Within PET-OMat-S (machine-learned potential), Mo6NdS8 (space group R-3, No. 148) is found to have a volume per atom of 18.6 A^3/atom.

fct iron platinum (+1.6% biaxial strain in the (001) plane, other dimensions held) was studied in WC, where its total magnetic moment per atom equals 1.64 μB/atom. In experiments on unstrained FePt (P4/mmm), the net moment is 1.7 μB/atom.

Within MACE-MPA-0 (machine-learned potential), I8Pb3Sn (space group P3m1, No. 156) (remark: doubtful: it includes the strain energy of another functional's geometry) is found to have a formation enthalpy of -0.78 eV/atom.

A sheet of CrAsSe4 was studied in HSEsol (remark: doubtful: this k-mesh is coarse for a metal), where its work function Φ equals 5.96 eV.

Within r²SCAN, zinc-blende gallium(III) nitride (space group F-43m, No. 216) is found to have a volume per atom of 11.4 A^3/atom. In experiments on GaN (P63mc), the volume is 11.52 Å³/atom (diffraction).

Within PBEsol+D3, ordered GaAs0.2Sb0.8 (space group Imm2, No. 44) is found to have a volume per atom of 27.4 A^3/atom.

2H-CuO2Sc (+1.2% biaxial strain in the (10-10) plane) was studied in r²SCAN, where its lowest optical-branch frequency at the BZ center (negative for an imaginary mode) equals 60.48 cm^-1.

Within non-SCC DFTB (tight binding), quartz (silicon dioxide) (space group P3221, No. 154) (+3% uniaxial strain along [0001], other dimensions held) is found to have an E(ε) − E(0) of 2.306 meV per atom and a σ (uniaxial, tension positive) of 1.997 GPa.

Within GGA-PBE, PbSnO2S (space group P4/mmm) is found to have a lowest optical-branch frequency at the BZ center (negative for an imaginary mode) of -145.2 cm^-1.

Y3TlZnP4 (space group P-43m) (-0.8% biaxial strain in the (001) plane) was studied in PET-OMAD-S (machine-learned potential), where its E(ε) − E(0) equals 0.724 meV per atom and its mean in-plane stress (negative in compression) equals -0.497 GPa.

Within PET-OMat-S (machine-learned potential), Ag2Au3Pd4Sn3 (space group P-3m1, No. 164) (-1.2% biaxial strain in the (11-20) plane) is found to have a volume per atom of 17.9 A^3/atom.

Within GGA-PBE, CO6SiSr2 (space group R32, No. 155) (+1% biaxial strain in the (0001) plane) is found to have a cell length a of 5.530 Å, a c of 18.00 Å, a ρ_calc of 3.253 g/cm³, a mean nearest-neighbour distance of 1.656 Å, a shortest Sr–X distance (X in the first shell) of 2.509 Å and a maximum first-shell Sr–neighbour separation r_max of 2.616 Å.